orthorhombic FeAgCo4 (Pmm2) by DFT-PBEsol -> calculated Eg 0.00 eV
CO2-III (Cmce), at 6 GPa by r2SCAN+rVV10 -> effective mass of electrons 1.12 mₑ
trigonal Zn4Mg2SeTe5 (P3m1) by DFT-PBEsol (remark: without LO-TO splitting) -> highest Γ-point phonon frequency 298 1/cm
orthorhombic SnHfCd2Cu4S8 (Amm2), ε_[100] = +0.8%, uniaxial by DFT-PBEsol -> calculated direct band gap 0.361 eV
rhombohedral Ga3N2As (R3) by DFT (r2SCAN) -> formation energy from the elements -0.29 eV per atom
trigonal NiRu2Si2 (P3m1) by MACE-MPA-0 (machine-learned potential) (remark: without LO-TO splitting) -> highest Γ-point phonon frequency 380 1/cm
orthorhombic ordered Sn0.5Ge0.5Se (Pmn2_1) by rev-vdW-DF2 -> calculated direct band gap 0.780 eV
Rh2RuAl4 (R3m) by HISS (remark: doubtful: the average over energy may be far from the value at the Fermi level itself, and can even change the other way) -> N(E) within ~0.2 eV of EF 0.399 states/eV per atom
BiTe (Fm-3m) by DFT (r2SCAN) -> formation energy from the elements -0.05 eV per atom [observed: BiTe (P-3m1): formation enthalpy = -34 kJ/mol (298 K, EMF of concentration cells)]
tetragonal Ru3Hf5 (P4/mmm), lattice fixed to that of Ti5Ru3 by TPSS -> N(E) within ~0.2 eV of EF 0.548 states/eV per atom
MgCdS2 (P3m1) by DFT (r2SCAN) -> directionally averaged hole effective mass (harmonic mean) 0.583 mₑ
tetragonal MnK2Br4 (I4/mmm) by PBEsol+DMFT (remark: not the ground state) -> largest lasting magnetic moment of any d shell in the paramagnetic regime 4.856 Bohr magnetons, largest instantaneous d-shell moment m_inst 4.870 Bohr magnetons
MgSc2Se2S2 (C2) by MACE-MPA-0+D3(BJ) (machine-learned potential) -> atomic volume 26.2 A^3/atom
hexagonal Ag6CuSb2 (P-62m) by PET-OMat-S (machine-learned potential) -> C11 74.09 GPa, C12 72.95 GPa, C13 64.14 GPa, C33 71.51 GPa, C44 -11.22 GPa
orthorhombic Ga4AgCuAs2Te4 (C222), P = 4 GPa by DFT-PBEsol -> atomic volume 24.8 A^3/atom
monoclinic Sn2Cu2Ca (C2/m) by revTPSS -> calculated Eg 0.00 eV
Ba3Hf2O7 (I4/mmm) by hybrid DFT (HSE06) -> calculated Eg 5.16 eV
cubic ZrHfPb2O6 (Fm-3m), lattice fixed to that of Pb2HfTiO6 by DFT (r2SCAN) -> calculated direct band gap 2.920 eV
cubic Kr (Im-3m), P = 1.5 GPa by r2SCAN+D3(BJ) -> atomic volume 37.7 A^3/atom
rhombohedral InCd2SbO6 (R3) by optPBE-vdW -> effective mass of electrons 0.14 mₑ
hexagonal MnNbC (P-62m) by DFT-PBEsol -> N(E) within ~0.2 eV of EF 0.579 states/eV per atom
monoclinic UCa2Sb2O10 (C2/m) by ωB97X -> calculated direct band gap 9.471 eV
tetragonal CuLi2Cl3 (I4/mmm) by MACE-MPA-0 (machine-learned potential) (remark: without LO-TO splitting) -> highest Γ-point phonon frequency 236 1/cm
ZrNI, nanosheet, lattice fixed to that of UNI by hybrid DFT (HSE06) -> electron affinity (EA) 4.00 eV